First-principles data

C16H6Cl2N4 (space group P21/c) (at 4 GPa) was studied in HSE06+D3(BJ), where its min. optical phonon freq. at Γ (imag. as negative) equals 28.32 cm⁻¹.
Within DFT-PBEsol, Hf2ZrSiO8 (space group Cmm2) (on the lattice of Hf2TiSiO8) is found to have an electron effective mass of 0.76 m0.
Within DFT-r2SCAN, the Ti-V-Cu compound TiVCu (space group Cmmm) (remark: without LO-TO splitting) is found to have a top zone-centre optical mode of 327 cm⁻¹.
Within DFT (LDA), the zirconium titanium tin sulfide ZrTiSnS6 (space group R-3) (R-3 order with 0% unlike pairs) (remark: doubtful: it includes the strain energy of another functional's geometry) is found to have an E − E(R3 ordering) of -5.154 meV atom⁻¹.
Within MACE-MPA-0 (machine-learned potential), the rubidium zinc phosphide RbZn4P3 (space group R-3m) is found to have a Voigt–Reuss–Hill shear modulus of 22.36 GPa, a Young's modulus (Voigt–Reuss–Hill average) of 57.63 GPa, a second-order elastic constant C11 of 93.38 GPa, a second-order elastic constant C12 of 39.64 GPa, a second-order elastic constant C13 of 24.11 GPa and a second-order elastic constant C33 of 60.95 GPa.
When Li3Sb (Fm-3m) is measured, the smallest direct gap is 3.1 eV (film, optical). hexagonal Li3Sb (space group P63/mmc) (+1.2% biaxial strain in the (0001) plane) was studied in GW (G0W0@PBEsol), where its computed direct band gap equals 2.601 eV.
the nickel copper oxide NiCu3O6 (space group Cmmm) was studied in DFT-PBEsol (remark: doubtful), where its min. optical phonon freq. at Γ (imag. as negative) equals -70.28 cm⁻¹.
the Lu-Zr-Ag compound Lu4ZrAg5 (space group P4/mmm) was studied in r2SCAN+SOC, where its atomic volume equals 21.6 A^3/atom.
NbHf2Te3SSe2 (space group Cm) was studied in r2SCAN+D3(BJ), where its crystal density equals 7.135 g/cm^3, its mean nearest-neighbour (NN) spacing equals 2.662 Å, its lattice parameter a equals 14.39 Å, its unit cell dimension b equals 3.734 Å, its lattice parameter β (conventional cell) equals 110.1 deg and its avg. NN distance at the Hf site (6 neighbors) equals 2.767 Å.
Within r2SCAN+rVV10, L10 NiFe (space group P4/mmm) (remark: doubtful: it includes the strain energy of another functional's geometry) is found to have a formation enthalpy of -0.10 eV/atom.
the strontium calcium hafnium oxide Sr3Ca3HfO8 (space group C2/m) was studied in DFT-r2SCAN (remark: doubtful), where its orientationally averaged effective hole mass (harmonic average) equals 1.212 m0.
the magnesium copper phosphide MgCu4P2 (space group R-3m) (+2% uniaxial strain along [11-20]) was studied in DFT-HSE06, where its DOS near E_F (about ±0.2 eV) equals 0.084 states/eV per atom.
ScB3N4 (space group P-43m) (P-42m order) was studied in DFT-PBEsol, where its median energy of optical transitions equals 8.059 eV.
the Al-Co-Ni compound AlCo5Ni4 (space group P3m1) was studied in SevenNet-0 (machine-learned potential), where its formation enthalpy equals -0.01 eV/atom.
Within DFT-HSE06, Cd6S2SeTe3 (space group P3m1) (+1% uniaxial strain along [0001]) is found to have a lattice parameter a of 4.416 Å, a cell length c of 22.00 Å, a crystal density of 5.364 g/cm^3, a mean nearest-neighbour (NN) spacing of 2.658 Å, a distance from selenium to the closest atom in its first coordination shell of 2.666 Å and a maximum distance from Se to its first-shell neighbors of 2.690 Å.
Sn3Ge7Si6 (space group R3m) was studied in MACE-MPA-0 (machine-learned potential), where its Voigt–Reuss–Hill shear modulus equals 32.69 GPa, its Young's modulus (Voigt–Reuss–Hill average) equals 84.72 GPa, its second-order elastic constant C11 equals 114.3 GPa, its second-order elastic constant C12 equals 44.59 GPa, its second-order elastic constant C13 equals 43.98 GPa and its second-order elastic constant C33 equals 128.9 GPa.
As measured, Nb (Im-3m) has a volume of 18.07 Å³/atom (diffraction). Within DFT-PBEsol, Nb (space group Pm-3n) is found to have an atomic volume of 17.9 A^3/atom.
the Ir-Pb compound Ir7Pb (space group Fm-3m) was studied in PET-OMAD-S (machine-learned potential), where its Voigt–Reuss–Hill shear modulus equals 178.4 GPa, its Young's modulus (Voigt–Reuss–Hill average) equals 456.8 GPa, its second-order elastic constant C11 equals 524.3 GPa, its second-order elastic constant C12 equals 257.2 GPa, its second-order elastic constant C44 equals 216.6 GPa and its Voigt-Reuss-Hill Poisson ratio ν_VRH equals 0.280.
Experiment gives AlF3 (R-3c) a static permittivity of 6. Within DFT-PBEsol, ReO3-type aluminium fluoride is found to have a low-frequency dielectric constant of 4.7.
Within optB86b-vdW+SOC, WCrPt2 (space group Cmmm) (remark: not the ground state) is found to have a DOS near E_F (about ±0.2 eV) of 0.956 states/eV per atom, a maximum local spin moment of 1.864 Bohr magnetons and a maximum absolute local orbital moment of 0.019 Bohr magnetons.
AgGaSO (space group P1) (P1 order with 60% unlike pairs) was studied in TASK (remark: doubtful: a label or description may not fit the structure that was computed), where its median energy of optical transitions equals 7.697 eV.
the V-Pt-Al compound VPt2Al4 (space group R-3m) was studied in optB88-vdW (remark: not the ground state), where its net magnetization equals 0.00 μB per atom.
the copper molybdenum iodide Cu2MoI6 (space group R-3) was studied in r2SCAN+rVV10, where its DOS near E_F (about ±0.2 eV) equals 0.648 states/eV per atom, its electron spin polarization in an energy window around E_F equals 82.65 % and its maximum local spin moment equals 2.197 Bohr magnetons.
C18H10I2N2 (space group P21/c) was studied in SCAN, where its electron effective mass equals 3.06 m0.
Within DFT-PBEsol, the silver gold cadmium oxide Ag3AuCd2O8 (space group P-1) is found to have an orientationally averaged effective hole mass (harmonic average) of 3.073 m0.
Sn3GeTe4 (space group P2/c) was studied in DFT (LDA) (remark: doubtful: the gap is so narrow that the bands may be crossed or inverted), where its computed direct band gap equals 0.136 eV.
the hafnium zirconium nickel germanide HfZr2Ni4Ge4 (space group Immm) was studied in DFT-PBEsol, where its DOS near E_F (about ±0.4 eV) equals 0.435 states/eV per atom, its Voigt–Reuss–Hill shear modulus equals 95.05 GPa, its Young's modulus (Voigt–Reuss–Hill average) equals 240.9 GPa, its Voigt-Reuss-Hill Poisson ratio ν_VRH equals 0.267, its longitudinal sound speed in the polycrystalline material equals 5.720 km/s and its polycrystalline shear wave velocity equals 3.225 km/s.
Within DFT-PBEsol, B6PBi3Sb2 (space group P3m1) is found to have a computed band gap of 0.00 eV.
Within r2SCAN+rVV10, AlBN2 (space group P-6m2) is found to have a lattice parameter a of 2.859 Å, a cell length c of 20.78 Å, a crystal density of 2.228 g/cm^3 and a mean nearest-neighbour (NN) spacing of 1.651 Å.
Ge4SeTe3 (space group Pmc21) was studied in r2SCAN+rVV10, where its atomic volume equals 26.3 A^3/atom.
the Nb-Pt-Ag compound Nb2PtAg3 (space group Pmm2) was studied in vdW-DF-cx, where its DOS near E_F (about ±0.2 eV) equals 0.483 states/eV per atom.
Within TPSS, L12 PtNi3 (+3.6% shear strain between [110] and [001]) is found to have an optical reflectance for 589 nm light of 70.81 %, a refractive index at 589 nm of 2.392, an extinction coefficient at 589 nm of 4.612, a refractive index at 193 nm of 1.363 and an extinction coefficient at 193 nm of 1.797.